Simulation summary

[HSE06+D3] hafnium zirconium sulfide (HfZr₂S₆) in P-31m, ultrathin sheet, 1-layer slab: VBM depth below vacuum = 7.06 eV
[HSE06] La-Ru-In compound LaRuIn in P-62m, (10-10) surface, slab thickness = 19.3 Å (remark: doubtful: it includes the strain energy of another functional's geometry): surface energy σ = 0.90 J/m²
[PBEsol] Y-Ru-Ir compound Y₅RuIr₄ in P4/mmm: calculated electronic band gap = 0.00 eV
[PBEsol] Heusler GaMnCo₂: magnetic moment = 1.02 μB per atom; vs measured: saturation moment per atom = 1 μB (L21 full Heusler, single crystal, SQUID magnetometry)
[HSE06] Au₅SiSb in P4/mmm, point defect In_Au (12-fold site), 1/20 substitution: DOS within ~0.4 eV of EF = 0.228 states/eV per atom
[PBEsol] Ca₂GeO₄ in Fddd, point defect Al_Ge, 1/6 substitution: net magnetic moment of the simulation cell (spin only) = 1 Bohr magnetons, maximum atom-resolved spin moment = 0.155 Bohr magnetons
[SevenNet-l3i5 (machine-learned potential)] Ca5Mg in P-6m2, neutral Ca vacancy (site 2 of 3), 24-atom cell, Mg-rich: E_f = 0.20 eV
[PBEsol] Al₂Zr₂Sc₄SiC in I4/mmm: isotropic aggregate VP = 6.776 km s⁻¹, vt (polycrystal) = 3.946 km s⁻¹, θD from the mean sound velocity = 476.4 K
[r2SCAN+rVV10] iron aluminum silicide (Fe₃Al₂Si) in P6₃/mmc, (10-10) surface, slab thickness = 12.4 Å: calculated electronic band gap = 0.00 eV
[PBEsol] gold indium antimonide (Au₃In₅Sb) in Imm2, (100) surface, slab thickness = 9.3 Å: calculated electronic band gap = 0.00 eV
[PET-MAD-S 1.6 (machine-learned potential)] tantalum copper germanide (TaCuGe₂) in P4/nmm, neutral point defect Va_Ge (next to 4 Cu and 4 Ta), vs. pure elements, 32 atoms/cell: E_f = 1.72 eV
[PBEsol] Sr3As2 in P-3m1, (0001) surface, 20.2 Å film: VBM depth below vacuum = 3.05 eV